With HSE06, we obtain for In4SnSb2Se [I-42m] an atomic volume of 34.0 Å^3/atom.

Calculations on Rh4NiPtAl6 [C2/m] with HSE06 yield an atomic volume of 13.2 Å^3/atom.

Calculations on Rh$_3$Co$_4$Ag [No. 25] with SevenNet-0 (machine-learned potential) yield an atomic volume of 13.2 Å^3/atom.

Calculations on SrCa3Ru2Ga2 [Cm] with PET-OMAD-S (machine-learned potential) yield an atomic volume of 28.9 Å^3/atom.

Calculations on magnesium metasilicate [No. 14] (under biaxial strain of +2% in the (100) plane) with r2SCAN yield an atomic volume of 10.8 Å^3/atom. Experiment gives unstrained MgSiO3 (Pbca) a volume of 10.39 Å³/atom (diffraction).

With HSE06, we obtain for rhombohedral barium bismuthate an atomic volume of 16.4 Å^3/atom. As measured, BaBiO3 (R-3) has a volume of 16.58 Å³/atom (diffraction).

Calculations on TiNbAl$_6$ [No. 65] with r2SCAN yield an atomic volume of 15.7 Å^3/atom.

With HSE06+D3(BJ), we obtain for TaSn$_2$Pt$_2$Se$_{10}$ [No. 164] (uniaxial strain ∥ [1$\bar{1}$00]: +1.6%) an atomic volume of 21.8 Å^3/atom.